Computed values

Crystal	Symmetry	System	Functional	Remark	Result	measured
Fe3PtNi2	P4/mmm	-	LAK	-	magnetic moment 1.8 μB per atom	-
ZrPtSe₄	P2/m, No. 10	under uniaxial strain of +3% in the [100] direction	PBE0	-	calculated smallest direct gap 1.502 eV	-
ordered Sn₀.₅Ge₀.₅P	I4̄2d, No. 122	-	PET-MAD-S 1.6 (machine-learned potential)	-	volume 22 Å³ per atom	-
ordered Si₀.₅Ge₀.₁₂₅Sn₀.₃₇₅	P2, No. 3	-	PET-OMat-S (machine-learned potential)	-	shear modulus (Hill average) 34.54 GPa; Young's modulus (Hill average) 86.07 GPa; Poisson's ratio (Hill average) 0.246; Vickers hardness (empirical estimate) 5.215 GPa; longitudinal speed of sound in a polycrystal 4.889 km/s; transverse speed of sound in a polycrystal 2.838 km/s	-
Ba₂AlTaO₆	P4/mmm, No. 123	-	MACE-MPA-0+D3(BJ) (machine-learned potential)	-	formation energy -3.2 eV per atom	-
Mn₂AsCl	P6̄m2, No. 187	-	MACE-MPA-0 (machine-learned potential)	-	lowest optical phonon at the zone centre (negative if imaginary) -47.04 cm⁻¹	-
ordered Ga₀.₅Al₁.₅O₃	R3̄, No. 148	R3̄ chemical order, 12% hetero-pairs	revTPSS	doubtful: it includes the strain energy of another functional's geometry	energy relative to the R3 order 2.036 meV/atom	-
ordered W₀.₂₅Mo₀.₇₅N	P3̄m1, No. 164	-	PET-OMat-S (machine-learned potential)	-	bulk modulus 359 GPa	-
SnS2	Fd-3m	+1.6% uniaxial strain along [111]	GLLB-SC	-	calculated smallest direct gap 2.361 eV	unstrained SnS2 (P-3m1): smallest direct gap = 2.88 eV (optical measurement)
MoPt2-type VPt₂	-	(100) biaxial strain, ε = +1.2%	r²SCAN	-	density of states within about 0.2 eV of the Fermi level 0.645 states/eV per atom; mean Fermi velocity 5.024 10⁵ m/s; energy relative to the unstrained cell 6.626 meV/atom; mean in-plane stress, positive in tension 6.205 GPa	-
HgZnAsI	P3m1, No. 156	-	PBE+D3(BJ)	-	density 6.633 g/cm³; mean distance to the nearest neighbour 2.612 Å; lattice constant a 4.228 Å; lattice constant c 7.564 Å; mean distance from the Hg site to its first shell of neighbours 2.529 Å	-
GaIn₂PAs₂	I4̄m2, No. 119	-	GGA-PBE	-	formation energy -0.3 eV per atom	-
LaScFe₄	F4̄3m, No. 216	-	GGA-PBE	-	calculated band gap 0.0 eV	-
SiHfO₄	Cmmm, No. 65	-	PBE0	-	calculated band gap 4.3 eV	SiHfO4 (amorphous): band gap = 6.0 eV
Na₂TaBiO₆	Fm3̄m, No. 225	pressurized to 12 GPa	PET-MAD-S 1.6+D3(BJ) (machine-learned potential)	without LO-TO splitting	highest zone-center phonon 1002 cm⁻¹	-
Sc₃PSe₇	R3m, No. 160	pressurized to 4 GPa	PET-MAD-S 1.6 (machine-learned potential)	-	volume 24 Å³ per atom	-
paraguanajuatite (Bi₂Se₃)	-	pressurized to 6 GPa	PBE+D3	-	lowest optical phonon at the zone centre (negative if imaginary) 55.21 cm⁻¹	-
FeSi-type RuSi	-	pressurized to 3 GPa	PBEsol0	doubtful: the step to a band edge, which was taken from another method's bands, may not hold here	calculated smallest direct gap 1.471 eV	RuSi (P213) at ambient pressure: band gap = 0.31 eV (activated resistivity)
MoCrO6	Amm2	-0.75% biaxial strain in the (001) plane	MACE-MPA-0 (machine-learned potential)	doubtful: it relaxed to a cell whose proportions differ from the given one's by over 8%	energy relative to the unstrained cell 0.537 meV/atom; mean in-plane stress, positive in tension -0.706 GPa	-
Ba4MgZnAs4	I222	-1.5% biaxial strain in the (001) plane	GGA-PBE	-	electron effective mass 0.36 electron masses	-
Na2SnCAsO7	P21/m	-	LAK	-	density of states within about 0.4 eV of the Fermi level 0.148 states/eV per atom	-
Be₁₅Gd₆Pd₈	Fm3̄m, No. 225	-	PBE+U	-	volume 15 Å³ per atom	-
NaSrTa₂O₆	Cmmm, No. 65	-	LAK	-	density of states within about 0.2 eV of the Fermi level 0.187 states/eV per atom	-
ordered HfS₁.₅Se₀.₅	P3m1, No. 156	(0001) in-plane biaxial strain of +3%, no out-of-plane cell relaxation	GGA-PBE	-	calculated smallest direct gap 1.436 eV	-
Ba₃Al₂SnO₈	Cm, No. 8	-	SevenNet-0 (machine-learned potential)	without LO-TO splitting	highest zone-center phonon 717 cm⁻¹	-
BaGe	Cmcm	-	GGA-PBEsol	-	density of states within about 0.2 eV of the Fermi level 0.322 states/eV per atom; mean Fermi velocity 3.307 10⁵ m/s	-
Nb₂SnS	Imm2, No. 44	-	GGA-PBEsol	-	formation energy -0.5 eV per atom	-
ZrGeO₄	Cmmm, No. 65	-	GGA-PBEsol	-	transverse speed of sound in a polycrystal 4.348 km/s; elastic Debye temperature 646.5 K	-
SrFeCO₂	P4/mmm, No. 123	under uniaxial strain of -1.5% in the [001] direction	revTPSS	-	magnetic moment 0.3 μB per atom	-
HgZn₃S₃Te	Cm, No. 8	under uniaxial strain of +1.5% in the [001] direction	GGA-PBEsol	-	longest distance from S to its first shell of neighbours 2.532 Å; mean transverse strain -0.432 %	-
Al₂B₄N₅P	Cm, No. 8	-	GGA-PBEsol	doubtful: it includes the strain energy of another functional's geometry	formation energy -0.8 eV per atom	-
SnSi₅	P3m1, No. 156	-	PET-OMat-S (machine-learned potential)	-	formation energy 0.1 eV per atom	-